DFT results

At the LDA level, Ni<sub>4</sub>GeSi<sub>3</sub> (R3) shows a volume of 11.3 Å³ per atom.
At the PBEsol level, tetrataenite (NiFe) (external pressure of 6 GPa) shows a volume of 10.5 Å³ per atom. As measured, NiFe (P4/mmm) at ambient pressure has a volume of 11.49 Å³/atom (diffraction).